We ran PBE on Si2GeO6 (C222) (+3% biaxial strain in the (001) plane, other dimensions held) (remark: doubtful) and found that its hole mass (harmonic mean over directions) is 2.977 m_e and its energy relative to the unstrained cell is 18.89 meV/atom. We ran LDA on TiVO4 (P21/c) and found that its energy of formation is -3.08 eV per atom. We ran GFN1-xTB (tight binding) on Nb3ReS4Se4 (P3m1) (remark: doubtful: it relaxed to a cell whose proportions differ from the given one's by over 8%) and found that its density of states within about 0.4 eV of the Fermi level is 0.929 states/eV per atom. We ran SevenNet-l3i5 (machine-learned potential) on Mg6ZnO7 (C2/m) and found that its shear modulus (Hill average) is 92.38 GPa, its Young's modulus (Hill average) is 228.2 GPa, its Poisson's ratio (Hill average) is 0.235, its longitudinal speed of sound in a polycrystal is 8.223 km/s, its transverse speed of sound in a polycrystal is 4.840 km/s and its elastic Debye temperature is 748.2 K. We ran r²SCAN on Cs5RbBr6 (P2/m) and found that its calculated smallest direct gap is 4.814 eV. When InAlN2 (P3m1) is calculated with PBE, the volume is 13.3 Å³ per atom. We ran GFN1-xTB (tight binding) on Cu3AgBr4 (P-43m) and found that its volume is 26.1 Å³ per atom. When Cs2HfVBr6 (P-3m1) is calculated with RPBE, the net moment is 0.17 μB per atom. When thenardite (sodium sulfate) is calculated with B3LYP, the calculated band gap is 7.28 eV. We ran PBEsol on Ba2VSbO6 (P4/mmm) and found that its density of states within about 0.2 eV of the Fermi level is 0.273 states/eV per atom, its spin polarisation near the Fermi level is 76.70 %, its shear modulus (Hill average) is 96.90 GPa, its Young's modulus (Hill average) is 239.8 GPa, its elastic constant C11 is 276.5 GPa and its elastic constant C12 is 89.90 GPa. Experimentally, unstrained SiC (6-layer polytype, P63mc) has a volume of 10.36 Å³/atom (diffraction). We ran Tersoff (force field) on moissanite-6H (silicon carbide) (-1.2% (11-20) biaxial strain) and found that its volume is 10.2 Å³ per atom. We ran PBEsol on Mg3ZnO4 (Pmm2) (+1.5% (010) biaxial strain) and found that its energy relative to the unstrained cell is 3.527 meV/atom and its mean in-plane stress, positive in tension is 3.468 GPa. When Be3Zn3S4Se2 (Cm) (+1% uniaxial strain along [001], other dimensions held) is calculated with PET-OMAD-S (machine-learned potential), the energy relative to the unstrained cell is 0.813 meV/atom and the uniaxial stress, positive in tension is 1.464 GPa. When V2STe2 (P-6m2) is calculated with r²SCAN+rVV10 (remark: doubtful: the average over energy may be far from the value at the Fermi level itself, and can even change the other way), the density of states within about 0.2 eV of the Fermi level is 0.550 states/eV per atom. We ran PBEsol on FePt2Co (Pmmm) and found that its volume is 13.2 Å³ per atom. When a nanosheet of tin diselenide (εyy = +2.4%, other strain components zero, y in-plane and ⊥ shortest lattice vector) is calculated with PBE, the mean distance to the nearest neighbour is 2.748 Å, the height between the outermost atoms is 3.163 Å, the shortest distance from Se to its first shell of neighbours is 2.748 Å and the longest distance from Se to its first shell of neighbours is 2.780 Å.